DFT results

V3Ga3Al2 (Pmmm, no. 47) by PET-OMAD-S (machine-learned potential) -> shear modulus (Hill average) 72.76 GPa, Young's modulus (Hill average) 185.1 GPa, Poisson's ratio (Hill average) 0.272, longitudinal speed of sound in a polycrystal 6.124 km/s, transverse speed of sound in a polycrystal 3.426 km/s, elastic Debye temperature 471.9 K
Bi2O2Se (I4/mmm, no. 139), +1.5% strain along the [100] axis, no transverse cell relaxation by LAK -> hole mass (harmonic mean over directions) 0.568 m_e, energy relative to the unstrained cell 1.917 meV/atom, uniaxial stress, positive in tension 2.269 GPa [measured: unstrained Bi2O2Se (I4/mmm): hole mass 0.3 m_e (single crystal, transverse, ARPES)]